At the optB88-vdW level, GeInTe2 in R-3m (ε_[1-100] = +1%, uniaxial) shows a volume of 29.4 Å³/atom.
At the optB86b-vdW level, RuNiAgAl2 in I4mm (+1.5% biaxial strain in the (001) plane) shows a volume of 13.9 Å³/atom.
According to r2SCAN, As2Ga2In5P5 in R3m (under 2 GPa) has a volume of 24.2 Å³/atom.
According to r2SCAN, CdMnS2 in Pmm2 (remark: not the ground state) has a volume of 23.7 Å³/atom.
At the HSE12s level, CGe2Pb3 in I-4m2 shows a volume of 26.8 Å³/atom.
According to PBEsol, L12 Pt3Ti has a volume of 14.8 Å³/atom. In the lab, it shows a volume of 14.80 Å³/atom (diffraction).
According to PBEsol, palladium platinum sulfide (PdPtS2) in Pmmm has a volume of 18.3 Å³/atom.
At the r2SCAN+rVV10 level, Fe2Mn5CoAl4 intermetallic in I4mm shows a volume of 13.0 Å³/atom.
According to r2SCAN, BiFO in R-3m has a volume of 15.5 Å³/atom. Measurements on BiFO (P4/nmm) find a volume of 14.57 Å³/atom (diffraction).
According to mBEEF, MoNi intermetallic in P21/m has a volume of 12.7 Å³/atom.
According to MACE-MPA-0 (machine-learned potential), CdSSeTe2Zn3 in Cm has a volume of 27.3 Å³/atom.
At the r2SCAN-L level, barium tin fluoride (BaSnF6) in R-3m (ε_[11-20] = +2%, uniaxial) shows a volume of 15.2 Å³/atom.